Within r2SCAN, the RhLa2Ge3(20-21) surface (space group P6/mmm, hexagonal) is found to have a surface energy of 0.95 J/m².
NbTi2Si (space group P42/n, tetragonal) was studied in r2SCAN, where its formation energy equals -0.52 eV per atom.
Within r2SCAN, C15 Ir2Zr is found to have a bulk modulus of 266 GPa.
The (110) surface of SrCa2Ti2O7 (space group I4/mmm) was studied in r2SCAN, where its surface energy equals 1.09 J/m².
the PaLi3O4(100) surface (space group I4/mmm, tetragonal) was studied in r2SCAN, where its surface energy equals 0.77 J/m².
WDyB4 (space group Pbam, orthorhombic) was studied in r2SCAN, where its density equals 10.21 g/cm³ and its energy above competing phases equals -46 meV/atom.
magnesiochromite (magnesium chromite) was studied in r2SCAN, where its shear modulus equals 75 GPa and its Young's modulus equals 198 GPa.
scheelite-type CaMoO4 (space group I41/a) was studied in AFQMC on cohesion (with the RPA's size correction), where its cohesive energy by AFQMC equals 5.88 eV per atom and its share of the cohesive energy that comes from correlation equals 48.9 %.
Within r2SCAN, PbMoF6 (space group P-1) is found to have a formation energy of -2.66 eV per atom.
CoBaSi2 (space group Pmmn, orthorhombic) was studied in r2SCAN, where its shear modulus equals 33 GPa and its Young's modulus equals 87 GPa.
NbCa6O8 (space group Fm-3m, cubic) was studied in r2SCAN, where its bulk modulus equals 110 GPa.
The (211) surface of In4GeSb2Te (space group I-42m) was studied in r2SCAN, where its surface energy equals 0.51 J/m².
AlCuGeS4 (space group I-4, tetragonal) was studied in HSE06, where its calculated least direct gap equals 3.17 eV.
GaAgTeSe (space group I212121, orthorhombic) was studied in G0W0 from r2SCAN (with r2SCAN's spin-orbit coupling added), where its calculated least direct gap by G0W0 with spin-orbit coupling equals 1.23 eV and its calculated excess of the least direct gap over the band gap by G0W0 with spin-orbit coupling equals 0.00 eV.
As measured, CoSr2Ge2O7 (P-421m) has an ordered moment of 2.81 μB (for Co, 2.5 K, neutron powder diffraction) and a saturation moment per atom of 0.275 μB (in a saturating field, along c, 1.4 K, pulsed-field magnetization). Within r2SCAN+U, CoSr2Ge2O7 (space group C2/c, monoclinic) is found to have a largest atomic moment of 2.49 μB, a magnetisation of 0.00 T and a lead of parallel spins over the best other order of -3 meV per magnetic atom.
Within HSE06, Li2KBO3 (space group Pnma, orthorhombic) is found to have a calculated least direct gap of 5.97 eV.
indium manganite (space group P63/mmc, hexagonal) was studied in r2SCAN, where its bulk modulus equals 193 GPa.
the Fe4Cu3EuO12(411) surface (space group Im-3, cubic) was studied in r2SCAN, where its surface energy equals 1.39 J/m².
the BaGeN2(010) surface (space group Cmce, orthorhombic) was studied in r2SCAN, where its surface energy equals 0.58 J/m².
KCs2SbBr6 (space group Fm-3m, cubic) was studied in r2SCAN, where its volume equals 41.0 Å³ per atom.
Within r2SCAN+U, TiNiTeO6 (space group P-31c, trigonal) is found to have a net magnetic moment of 0.00 μB per atom.
perovskite CrTlO3 was studied in HSE06, where its calculated band gap equals 1.56 eV.
When GaO(OH) (Pnma) is measured, the band gap is 4.9 eV (nanostructure, UV-vis absorption). beta-gallium oxide hydroxide (space group Pmn21, orthorhombic) was studied in HSE06, where its calculated band gap equals 5.30 eV.
Co3MnGe2 (space group P-3m1, trigonal) was studied in r2SCAN, where its formation energy equals -0.16 eV per atom.
Within r2SCAN+rVV10, the (102) surface of CuZnTe2 (space group I-42d) is found to have a surface energy of 0.53 J/m².
tristrontium diarsenate (space group R-3m, rhombohedral) was studied in HSE06, where its net magnetic moment equals 0.00 μB per atom.
cotunnite-type calcium dihydride (space group Pnma, orthorhombic) was studied in diffusion Monte Carlo on cohesion (with LDA's fixed nodes, against r2SCAN), where its correction by diffusion Monte Carlo to the cohesive energy equals -0.07 eV per atom.
Within r2SCAN, LiHP2O6 (space group C2/c, monoclinic) is found to have a volume of 11.8 Å³ per atom.
Within G0W0 from r2SCAN, C11H15BF2 (space group P-1, triclinic) is found to have a calculated excess of the least direct gap over the band gap by G0W0, before the exciton of 0.14 eV.
In the lab, AlN (P63mc) shows an ionisation energy of 9.5 eV (air-exposed epitaxial film, unchanged after sputter and anneal, synchrotron ARUPS). Within r2SCAN, the aluminium nitride(110) surface (space group F-43m, cubic) is found to have an ionization potential of 5.81 eV.
Within r2SCAN, the (31-1) surface of GdNi2B2 (space group C2/c) is found to have a surface energy of 1.94 J/m².
the GaCo2Fe8(401) surface (space group C2/m, monoclinic) was studied in r2SCAN, where its surface energy equals 2.42 J/m².